Calculated properties

Formula	Symmetry	Case	Method	Remark	Highest optical phonon frequency at Γ [cm-1]	experiment
Rb3WO3F3	R3, #146	-	r2SCAN+D3(BJ)	without LO-TO splitting	923	-
In4NP2As	Pmm2, #25	-	GFN1-xTB (tight binding)	without LO-TO splitting	381	-
LiAgGa2Te4	I-4, #82	+3.6% [110] uniaxial strain	DFT (PBEsol)	without LO-TO splitting	314	-
CsAgSn2O3	C2, #5	-	DFT (PBEsol)	without LO-TO splitting	643	-
V5Fe	Cmmm, #65	-	DFT (PBEsol)	without LO-TO splitting	314	-
GaAl2As2P	I-4m2, #119	-	PET-MAD-S 1.6 (machine-learned potential)	without LO-TO splitting	412	-
In2Al2NP3	Amm2, #38	under biaxial strain of -4.5% in the (001) plane, other dimensions fixed	DFT (r2SCAN)	without LO-TO splitting	658	-
RuRh2Ga3	P4/mmm	-	hybrid DFT (HSE06)	without LO-TO splitting	267	-
BAl3P3As	Pm, #6	-	DFT (r2SCAN)	without LO-TO splitting	615	-
ScAgGa	P-6m2, #187	-	DFT (PBEsol)	without LO-TO splitting	212	-
Cd3PbSe4	R3m, #160	lattice parameters set to Cd3HgSe4 values	DFT (PBEsol)	without LO-TO splitting	212	-
La2RhAu	Amm2, #38	-	DFT (PBEsol)	without LO-TO splitting	143	-
Ruddlesden–Popper Sr3Ti2O7	-	+0.8% equibiaxial strain in (001)	r2SCAN+D3(BJ)-ATM	without LO-TO splitting	704	-
ScZrRu2	P4/mmm, #123	-	DFT (PBEsol)	without LO-TO splitting	311	-
CdHg3Zn4Se8	P3m1	-	Stillinger-Weber (force field)	without LO-TO splitting	321	-
MnFePt2	I-4m2, #119	-	DFT (PBEsol)	without LO-TO splitting	225	-
ZnN6	P2_1/c, #14	-	r2SCAN+D3(BJ)	doubtful: the differences between the cells may be largely numerical noise or rounding; without LO-TO splitting	2283	-
CaAlGaPo4	I222, #23	-	PET-MAD-S 1.6+D3(BJ) (machine-learned potential)	without LO-TO splitting	305	-
CaBi2SnO6	R3	-	DFT (PBEsol)	without LO-TO splitting	593	-
LiZnP	P4/nmm	-	PET-OMat-S (machine-learned potential)	without LO-TO splitting	368	LiZnP (F-43m): highest zone-centre phonon = 363 cm⁻¹ (Raman scattering)
RaSnO3	Pm-3m, #221	-	DFT (r2SCAN)	without LO-TO splitting	556	-
ThSF2	Pmmn, #59	-	DFT (PBEsol)	without LO-TO splitting	414	-
ordered Mg0.375Cd0.625S	R3m, #160	-	DFT (r2SCAN)	without LO-TO splitting	392	-
Tl3TeBr	C2/m, #12	-1.5% equibiaxial strain in (100)	hybrid DFT (HSE06)	without LO-TO splitting	102	-
chalcopyrite copper aluminium disulphide	-	-1.5% equibiaxial strain in (110)	DFT (PBEsol)	without LO-TO splitting	445	unstrained CuAlS2 (I-42d): highest zone-centre phonon = 446 cm⁻¹ (single crystal, 300 K, Raman scattering)
LaAuSe2	Pnnm	-	DFT (PBEsol)	without LO-TO splitting	225	-
TiNbV4	F-43m	-	DFT (PBEsol)	without LO-TO splitting	352	-
CaMgAsCl	R-3m, #166	at 6 GPa	PBEsol+D3(BJ)	without LO-TO splitting	324	-
ordered Ga0.75Al0.25As0.5Sb0.5	R3m, #160	+1% [1-100] uniaxial strain	DFT (PBEsol)	without LO-TO splitting	354	-
ordered Mg0.75Zn0.25Te	P-43m, #215	+4.5% equibiaxial strain in (111)	AM05	without LO-TO splitting	254	-
SrGeN2	I-42d, #122	-	DFT (PBEsol)	without LO-TO splitting	759	-
NbN2F4	P-1, #2	-	r2SCAN+D3(BJ)	without LO-TO splitting	2418	-